C6H4ClN3O4 (P21): calculated and measured properties

Volume: measured: 11.03 Å³/atom (100 K, diffraction) | calculated: r²SCAN+rVV10 10.64 Å³/atom